r²SCAN gives TaIr (Cmcm) a D_calc of 18.89 g/cm3, an average nearest-neighbor distance of 2.616 Å, an a-axis length of 2.959 Å, a b-axis lattice constant of 10.10 Å, a c lattice constant of 4.392 Å and a shortest distance between iridium and a neighbouring atom of 2.616 Å.

In the lab, PbSnS2 (teallite, Pnma) shows a density of 6.48 g/cm³ (from X-ray cell). HSE gives PbSnS2 (R3m) a D_calc of 5.994 g/cm3, an average nearest-neighbor distance of 2.753 Å, an a-axis length of 4.052 Å, a c lattice constant of 22.80 Å and a first-shell ⟨d⟩ at the S site of 2.902 Å.

r²SCAN predicts that Mo3AlCN (P-3m1) has a D_calc of 7.828 g/cm3, an average nearest-neighbor distance of 2.245 Å, an a-axis length of 2.902 Å, a c lattice constant of 19.83 Å and a first-shell ⟨d⟩ at the Mo site of 2.162 Å.

Experiment gives Mo (Im-3m) a density of 10.3 g/cm³ (fibre). r²SCAN gives Mo (Fddd) a D_calc of 9.973 g/cm3, an average nearest-neighbor distance of 2.643 Å, an a-axis length of 2.643 Å, a b-axis lattice constant of 5.435 Å, a c lattice constant of 8.896 Å and an average Mo-site bond length (10 nearest neighbors) of 2.813 Å.

r²SCAN+D3(BJ) gives ordered SiS0.5TeSe0.5 (Cm) a D_calc of 3.743 g/cm3, an average nearest-neighbor distance of 2.292 Å, an a-axis length of 11.81 Å, a b-axis lattice constant of 5.991 Å, a c lattice constant of 6.118 Å and a conventional unit cell angle β of 120.0 °.

r²SCAN gives Ga3AlSeTe2S3 (Cm) a D_calc of 4.239 g/cm3, an average nearest-neighbor distance of 2.374 Å, an a-axis length of 13.30 Å, a b-axis lattice constant of 3.854 Å, a c lattice constant of 11.30 Å and a conventional unit cell angle β of 115.7 °.

r²SCAN predicts that ordered Mg0.75Cd0.25S (P-43m) (uniaxially strained by -1.5% along [001]) has a D_calc of 2.807 g/cm3, an average nearest-neighbor distance of 2.459 Å, a minimum first-shell distance around Mg of 2.447 Å, a longest Mg–neighbour distance in the first coordination sphere of 2.447 Å and an average strain perpendicular to the loading direction of 0.628 %.

rVV10 gives AuGeSeS2 (C2/m) a D_calc of 5.734 g/cm3, an average nearest-neighbor distance of 2.366 Å, an a-axis length of 13.98 Å, a b-axis lattice constant of 3.700 Å, a c lattice constant of 9.570 Å and a conventional unit cell angle β of 105.0 °.

r²SCAN predicts that ordered TaGe0.25Sn0.75 (Cm) has a D_calc of 12.44 g/cm3, an average nearest-neighbor distance of 2.796 Å, an a-axis length of 9.878 Å, a b-axis lattice constant of 5.895 Å, a c lattice constant of 5.307 Å and a conventional unit cell angle β of 95.16 °.

r²SCAN gives MgBi2O4 (C2/m) a D_calc of 7.994 g/cm3, an average nearest-neighbor distance of 2.100 Å, an a-axis length of 10.31 Å, a b-axis lattice constant of 3.365 Å, a c lattice constant of 6.701 Å and a conventional unit cell angle β of 115.2 °.

r²SCAN predicts that WNb3C4 (P-6m2) has a D_calc of 9.391 g/cm3, an average nearest-neighbor distance of 2.223 Å, an a-axis length of 6.040 Å, a c lattice constant of 2.858 Å and an average Nb-site bond length (6 nearest neighbors) of 2.271 Å.

r²SCAN gives PdPtIn2 (Fm-3m) a D_calc of 12.57 g/cm3, an average nearest-neighbor distance of 2.835 Å, an a-axis length of 6.548 Å and an average Pt-site bond length (8 nearest neighbors) of 2.835 Å.

r²SCAN gives NaSnP (R3m) a D_calc of 3.689 g/cm3, an average nearest-neighbor distance of 2.722 Å, an a-axis length of 3.881 Å, a c lattice constant of 17.88 Å and an average Na-site bond length (3 nearest neighbors) of 2.967 Å.

HSE predicts that Pb6HgS6Se (R3m) has a D_calc of 5.928 g/cm3, an average nearest-neighbor distance of 2.722 Å, an a-axis length of 4.151 Å, a c lattice constant of 96.60 Å and an average Pb-site bond length (4 nearest neighbors) of 2.920 Å.

r²SCAN gives La8SeO3 (Cm) a D_calc of 6.098 g/cm3, an average nearest-neighbor distance of 2.595 Å, an a-axis length of 26.04 Å, a b-axis lattice constant of 3.824 Å, a c lattice constant of 6.901 Å and a conventional unit cell angle β of 101.1 °.

Measurements on VFe2Ga (Fm-3m) find a = 5.77 Å. GGA-PBEsol predicts that VFe2Ga (Fm-3m) has a D_calc of 8.582 g/cm3, an average nearest-neighbor distance of 2.444 Å, an a-axis length of 5.645 Å and an average Fe-site bond length (8 nearest neighbors) of 2.444 Å.